Computed values

Within DFT-HSE06, a sheet of HfS2 is found to have an electron affinity (EA) of 4.9 eV.

Within DFT-PBEsol, anti-NiAs-type NbN is found to have a D(E) averaged from about 0.2 eV below to about 0.2 eV above E_F of 0.201 states/eV per atom and a Fermi-surface average of v_F of 4.761 10⁵ m/s.

fcc Pt was studied in revPBE, where its incompressibility equals 233 GPa. Measurements on it find a bulk modulus of 273 GPa (300 K, Vinet fit, IXS).

Within DFT (LDA), rock-salt SrO [Fm-3m] is found to have an atomic volume of 16 A^3/atom. In experiments on it, the volume is 17.01 Å³/atom (diffraction).